Calculated properties

Q: What does GGA-PBEsol give for the (11-20) facet of nickel monoaluminide (space group R-3m) (5.4 Å film)?
A: The ⟨dNN⟩ is 2.408 angstrom, the slab thickness d between the centres of the outermost atoms is 4.231 angstrom and the minimum interatomic distance is 2.340 angstrom.

Task: estimate the GGA-PBE result for SnTaBa2O6 (space group P4/mmm).
Answer: DOS near EF (about ±0.4 eV) 0.099 states/eV per atom

Q: What does HSE06@PBE give for the (110) surface of LiI (space group Fm-3m) (6.4 Å film)?
A: The ionisation energy is 6.17 eV.
Measurements on LiI (Fm-3m) find an ionisation energy of 7.3 eV (photoemission threshold).

Task: estimate the GGA-PBE result for the (100) facet of Hg2Mg (space group I4/mmm) (9.8 Å film) (remark: doubtful).
Answer: DOS near EF (about ±0.2 eV) 0.431 states/eV per atom

Task: estimate the r²SCAN result for the Vac_{Ga} (q = 0) defect (site 2 of 3) in Ga8CoY2 (space group P4/mmm) (33-atom cell, from the pure elements) (remark: doubtful: it includes the strain energy of another functional's geometry).
Answer: formation enthalpy 0.81 eV

Q: What does PBE+D3(BJ) give for a sheet of In2SeS (space group R3m) (2 layers)?
A: The calculated E_gap is 1.16 eV.

Task: estimate the DFT-LDA result for the (100) facet of boron thiophosphate (space group I-4) (5.3 Å film).
Answer: calculated lowest direct bandgap 2.461 eV
As measured, bulk BPS4 (alloy, Ibam) has a band gap of 3.3 eV (UV-vis-NIR spectroscopy).

Q: What does GGA-PBE give for the (10-10) surface of NiAs-type MoN (space group P63/mmc) (5.0 Å film)?
A: The DOS near EF (about ±0.2 eV) is 0.565 states/eV per atom.

Task: estimate the DFT-LDA result for TlCsClI (space group P4mm) (remark: doubtful: it includes the strain energy of another functional's geometry).
Answer: formation enthalpy -1.41 eV/atom

Q: What does r²SCAN give for the (110) surface of cubic K2SiF6 (space group Fm-3m) (11.7 Å film)?
A: The ionisation energy is 8.79 eV.

Task: estimate the PBE+D3(BJ) result for a neutral Sb vacancy in tetradymite-type Sb2SeTe2 (space group R-3m) (35-atom cell, from the pure elements).
Answer: formation enthalpy 1.91 eV

Q: What does GGA-PBEsol give for the (10-10) facet of 1T-palladium ditelluride (17.6 Å film)?
A: The DOS near EF (about ±0.2 eV) is 0.445 states/eV per atom.

Task: estimate the rev-vdW-DF2 result for the O_{N} defect (site 5 of 5) in Al2Ga4N5P (space group P3m1) (5% O).
Answer: DOS near EF (about ±0.4 eV) 0.083 states/eV per atom

Task: estimate the GGA-PBEsol result for TaWTiC3 (space group Imm2).
Answer: a-axis lattice constant 3.082 angstrom, cell length b 4.356 angstrom and unit-cell edge length c 9.247 angstrom

Q: What does r²SCAN give for the (010) facet of GaIn2Sb3 (space group Imm2) (13.5 Å film)?
A: The CBM depth below vacuum is 4.11 eV.

Task: estimate the PET-OMat-S (machine-learned potential) result for Ge2Si5C5 (space group Cm).
Answer: formation enthalpy 0.54 eV/atom

Task: estimate the PET-OMAD-S (machine-learned potential) result for a neutral Ti vacancy in TiNb2CN2 (space group P-3m1) (24-atom cell, from the pure elements).
Answer: formation enthalpy 3.08 eV

Task: estimate the MS2 result for the Ga_{P} (q = 0) defect in GaInPAs (space group I212121) (32-atom cell, from the pure elements) (remark: doubtful: it includes the strain energy of another functional's geometry).
Answer: formation enthalpy 1.88 eV

Q: What does MEAM (force field) give for Al4NiCo3 (space group Im-3m)?
A: The modulus of rigidity (Hill average) is 63.29 GPa, the polycrystalline Young's modulus (Hill) is 168.4 GPa, the CoAl–NiAl mixing energy (Pm-3m endmembers as reference) is 57.18 meV/atom, the Poisson's ratio (Voigt–Reuss–Hill average) is 0.331, the longitudinal sound velocity vl (polycrystalline) is 6.418 km/s and the transverse wave speed cT in a polycrystalline solid is 3.227 km/s.

Q: What does GGA-PBEsol give for the (001) facet of cristobalite-type germanium dioxide (space group P41212) (7.3 Å film)?
A: The CBM depth below vacuum is 6.02 eV.

Task: estimate the rev-vdW-DF2 result for the (11-20) surface of InAlO3 (space group R3c) (10.3 Å film).
Answer: CBM depth below vacuum 5.01 eV

Task: estimate the r²SCAN result for YB2C2 (space group P4/mbm).
Answer: DOS near EF (about ±0.4 eV) 0.169 states/eV per atom, modulus of rigidity (Hill average) 130.7 GPa, polycrystalline Young's modulus (Hill) 316.9 GPa, stiffness matrix element C11 524.8 GPa, stiffness matrix element C12 215.4 GPa and stiffness matrix element C13 38.79 GPa
In experiments on it, the shear modulus is 87 GPa (polycrystal) and the Young's modulus is 207 GPa (polycrystal).

Task: estimate the revPBE result for Cu2Zn3Ca (space group P6/mmm) (remark: doubtful: it includes the strain energy of another functional's geometry).
Answer: CaZn5–CaCu5 mixing energy (P6/mmm endmembers as reference) -39.05 meV/atom

Q: What does DFT-LDA give for the (11-20) facet of Sn2CuAu (space group P312) (3.7 Å film)?
A: The work function Φ is 4.62 eV.